DFT results

CoMo (#221); DFT (LDA) (remark: not the ground state); magnetization M 0.8 μ_B/atom
beta-V2O5 (P21/m), +2.4% biaxial strain in the (001) plane, other dimensions held; HSE06+D3(BJ); calculated minimum direct energy gap 3.335 eV; strain energy per atom 10.28 meV per atom; average of the two in-plane principal stresses (tension taken as positive) 5.543 GPa [experimental value: unstrained V2O5 (Pmmn): smallest direct gap 2.3 eV (powder, diffuse reflectance)]